Computed values

Calculations on pilsenite (Bi4Te3) (R-3m) with r²SCAN+rVV10 yield an average volume per atom of 34.8 Å^3/atom. Experiment gives it a volume of 34.22 Å³/atom (diffraction).
With r2SCAN meta-GGA, we obtain for Li3OF (R-3c) an average volume per atom of 9.1 Å^3/atom.
With r²SCANh, we obtain for rhombohedral sodium niobate (R3c) an average volume per atom of 11.9 Å^3/atom. When it is measured, the volume is 11.93 Å³/atom (84 K, diffraction).
With r2SCAN meta-GGA, we obtain for RuOs3Si4 (Im-3m) an average volume per atom of 12.6 Å^3/atom.
Calculations on LiMgMn2GeAs (P4mm) with DFT (PBEsol) yield an average volume per atom of 15.1 Å^3/atom.
With r2SCAN meta-GGA, we obtain for Ba2HfTaO6 (Fm-3m) an average volume per atom of 14.1 Å^3/atom.
With r2SCAN meta-GGA, we obtain for calcite lutetium borate (R-3c) an average volume per atom of 11.3 Å^3/atom. In experiments on it, the volume is 11.31 Å³/atom (diffraction).
Calculations on Hf4Sb3Te5 (Pmm2) with r2SCAN meta-GGA yield an average volume per atom of 25.8 Å^3/atom.
Calculations on NbZnSi (Cmcm) with r2SCAN meta-GGA yield an average volume per atom of 15.4 Å^3/atom.
Calculations on LiAl4 (Cmmm) with r2SCAN meta-GGA yield an average volume per atom of 16.0 Å^3/atom.
Calculations on MnGeO4 (P2/c) with r2SCAN meta-GGA yield an average volume per atom of 9.1 Å^3/atom.
With r²SCAN+rVV10, we obtain for LuGeSe3 (P-31m) an average volume per atom of 26.4 Å^3/atom.
Calculations on Pb3BiNiNb3O13 (P31) with r2SCAN meta-GGA yield an average volume per atom of 14.2 Å^3/atom.
With HSE06+D3, we obtain for SnONH (R3m) an average volume per atom of 11.0 Å^3/atom.
Calculations on ScNiC2 (P4/nmm) with r2SCAN meta-GGA yield an average volume per atom of 10.2 Å^3/atom.
With r2SCAN meta-GGA, we obtain for Y2Zr3O9 (P-1) an average volume per atom of 12.5 Å^3/atom.
With r2SCAN meta-GGA, we obtain for thallium(I) oxide (Tl2O) (P-3m1) an average volume per atom of 24.0 Å^3/atom. When Tl2O (R-3m) is measured, the volume is 22.51 Å³/atom (diffraction).
With r2SCAN meta-GGA, we obtain for lanthanum monogermanide (LaGe) (Cmcm) an average volume per atom of 27.0 Å^3/atom.
With r2SCAN meta-GGA, we obtain for NaDy3Mn4B16 (Pm) an average volume per atom of 9.5 Å^3/atom.
Calculations on YIrTeS2 (Pnma) with r2SCAN meta-GGA yield an average volume per atom of 20.8 Å^3/atom.
Calculations on Cs(OF2)(PF6) (P21/m) with r²SCAN+rVV10 yield an average volume per atom of 15.6 Å^3/atom.
Calculations on Sr2In (Pnma) with r2SCAN meta-GGA yield an average volume per atom of 39.4 Å^3/atom.
With r2SCAN meta-GGA, we obtain for Au3Ge2Si3P6 (I-43m) an average volume per atom of 18.7 Å^3/atom.
With r2SCAN meta-GGA, we obtain for BaHg2As2 (Pnma) an average volume per atom of 27.5 Å^3/atom.